| Compound | Symmetry | System | Method | Remark | Result | experimental value |
|---|---|---|---|---|---|---|
| Y3ScO6 | R-3, no. 148 | - | CAM-B3LYP | - | calculated largest gap near EF 9.378 eV; calculated HOMO-LUMO energy gap ΔEHL 9.378 eV | - |
| AgGa2S3I | P1, no. 1 | - | GW (G0W0@r2SCAN) | - | calculated largest gap near EF 2.430 eV; calculated HOMO-LUMO energy gap ΔEHL 2.430 eV | - |
| Fr4IrO4 | C2/m | - | MS1 | not the ground state; doubtful | calculated largest gap near EF 0.618 eV | - |
| Cd2Zn5S5Te2 | R3m, no. 160 | neutral Te vacancy (site 2 of 2), simulation box of 42 atoms | TASK | - | calculated largest gap near EF 1.357 eV; calculated HOMO-LUMO energy gap ΔEHL 1.357 eV | - |
| Rb5NaO2Te | P4/mmm, no. 123 | - | DD-RSH-CAM | - | calculated largest gap near EF 3.034 eV; calculated HOMO-LUMO energy gap ΔEHL 3.034 eV | - |
| magnesium tetraboride | Pnma, no. 62 | F dopant on a B site (4-fold site), 1 of 32 replaced | M08-HX | - | calculated largest gap near EF 2.462 eV; calculated HOMO-LUMO energy gap ΔEHL 2.462 eV | - |
| Cd3Hg3Zn2Se8 | Cmm2, no. 35 | - | GW (G0W0@r2SCAN) | - | calculated largest gap near EF 0.597 eV; calculated HOMO-LUMO energy gap ΔEHL 0.597 eV | - |
| barium nickel trioxide | P63mc, no. 186 | Be dopant on a Ni site, 1 of 6 replaced | SOGGA | - | calculated largest gap near EF 0.930 eV; calculated HOMO-LUMO energy gap ΔEHL 0.000 eV | - |
| FeSeS | P21/c, no. 14 | Sb dopant on a S site, 1 of 8 replaced | DFT-HSE06 | - | calculated largest gap near EF 0.711 eV; calculated HOMO-LUMO energy gap ΔEHL 0.711 eV; net spin magnetic moment per cell 1 Bohr magnetons; largest on-site spin moment 0.506 Bohr magnetons | - |
| Cu2CdGeSSe3 | P1, no. 1 | - | GW (G0W0@r2SCAN) | - | calculated largest gap near EF 0.417 eV; calculated HOMO-LUMO energy gap ΔEHL 0.417 eV | - |
| Ge8S3Se5 | P1 | neutral O interstitial, 32-atom cell | DFT-HSE06 | - | calculated largest gap near EF 1.611 eV; calculated HOMO-LUMO energy gap ΔEHL 1.611 eV | - |
| CdHgC4N4S4 | P1, no. 1 | - | DFT-HSE06 | - | calculated largest gap near EF 3.603 eV; calculated HOMO-LUMO energy gap ΔEHL 3.603 eV | CdHgC4N4S4 (I-4): band gap 3.27 eV |
| CaF2 | Fm-3m | O substituting for F, 6.25% O | sX-LDA | doubtful | calculated largest gap near EF 4.062 eV | undoped CaF2 (Fm-3m): optical gap 11.11 eV (single crystal, synchrotron normal-incidence reflectance) |
| Sr3AsClBr2 | P4/mmm, no. 123 | neutral Br on the Cl site, simulation box of 28 atoms | DD-RSH-CAM | - | calculated largest gap near EF 2.827 eV; calculated HOMO-LUMO energy gap ΔEHL 2.827 eV | - |
| Ga5AlN2P4 | Cm | neutral P-on-Ga antisite (site 5 of 5), 36-atom cell | HSE03 | - | calculated largest gap near EF 0.599 eV; calculated HOMO-LUMO energy gap ΔEHL 0.599 eV | - |
| ZrTiGe4O12 | C2, no. 5 | neutral O vacancy (site 2 of 6), simulation box of 36 atoms | r2SCAN0 | - | calculated largest gap near EF 4.447 eV; calculated HOMO-LUMO energy gap ΔEHL 4.447 eV | - |